evGW0@r²SCAN run on Sr3MoO6 (C2/m), -1.5% [010] uniaxial strain finished: calculated electronic band gap = 4.2 eV
r2SCAN meta-GGA run on Li2HgGeTe2S2 (C2) finished: electron effective mass m* = 0.57 m0
SOGGA run on Zr3Si4C7 (R3m) (remark: doubtful) finished: electron effective mass m* = 0.51 m0
PET-MAD-S 1.6 (machine-learned potential) run on Cu2Zn2SSe3 (Cmmm) finished: E_form = -0.3 eV/atom
DFT (PBEsol) run on InSiTe3, two-dimensional crystal, isotropic in-plane strain of +1.5% finished: ionization potential (IP) = 5.3 eV
DFT (PBEsol) run on TaNbRuCo3 (R3m), +0.8% biaxial strain in the (11-20) plane (remark: doubtful) finished: magnetization M = 0.1 Bohr magnetons per atom
PET-OMAD-S (machine-learned potential) run on Pt3Cu2 (R-3m), under 5 GPa finished: average volume per atom = 13 Å3/atom
r2SCAN meta-GGA run on TaTiSi4 (P2/c), biaxial ε∥ = -0.75%, (100) plane finished: DOS within ~0.4 eV of EF = 0.263 states/eV per atom, total energy per atom referenced to zero strain = 1.883 meV/atom, average in-plane stress (σxx + σyy)/2 (tensile > 0) = -2.929 GPa
r2SCAN meta-GGA run on YGaCO (P63mc) finished: ρ = 5.658 g cm⁻³, average nearest-neighbor distance = 2.060 Å, cell length a = 3.473 Å, length of lattice vector c = 10.49 Å, mean radius of the first coordination shell around the gallium site = 1.929 Å
DFT (PBEsol) run on Fe2AlB2 MAB phase, +1.8% shear deformation between [100] and [001] finished: magnetization M = 0.5 Bohr magnetons per atom; vs observed: Fe2AlB2 (Cmmm): net moment 0.48 μB/atom (at 2 K, by magnetometry, on a single crystal)
PET-OMAD-S (machine-learned potential) run on LaYSbP (R3m) finished: bulk modulus = 67 GPa
PET-OMat-S (machine-learned potential) run on InVF6 (Fm-3m) (remark: without LO-TO splitting) finished: highest-frequency Γ mode without LO–TO splitting = 632 cm^-1
RPA@PBEsol run on Fe5Ir (P4/mmm) (remark: doubtful: it includes the strain energy of another functional's geometry) finished: E_form = 0.0 eV/atom
r²SCAN+D3(BJ) run on C12H8AgN5O3 (C2), under 6 GPa finished: electron effective mass m* = 1.67 m0
r2SCAN meta-GGA run on SrCa2TeN4 (Pmn2_1) finished: average volume per atom = 18 Å3/atom
HSE06+D3 run on CH5NS2 (Pc), under 4 GPa finished: calculated minimum direct energy gap = 2.271 eV
PET-OMat-S (machine-learned potential) run on Nb2Mo5Co (Pmmm) finished: softest optical mode frequency at q = 0 (negative if unstable) = 107.4 cm^-1
DFT-LDA run on C4H4FN3O (P2_1/c), under 4 GPa finished: harmonic mean of the directional hole effective masses = 4.275 m0
HSE06 hybrid DFT run on Ti2MnRh2CuGa2 (P-4m2) finished: E_form = -0.6 eV/atom
r²SCAN-L run on ScHfAu4 (C2/m) finished: calculated electronic band gap = 0.0 eV
GFN1-xTB (tight binding) run on Pt7Al (Fm-3m), +2% [111] uniaxial strain finished: average volume per atom = 16 Å3/atom
HSE06 hybrid DFT run on LaPd4Zn (F-43m) finished: DOS within ~0.2 eV of EF = 0.299 states/eV per atom
SCAN run on RuGe2 (P4/mmm), lattice fixed to that of RuSi2 (remark: doubtful) finished: mean Fermi velocity ⟨vF⟩ = 4.076 10⁵ m/s
DFT (PBEsol) run on InScB2N4 (P3m1) (remark: doubtful) finished: direction-averaged optical dielectric constant = 7.441, zero-frequency electronic refractive index (directional average) = 2.728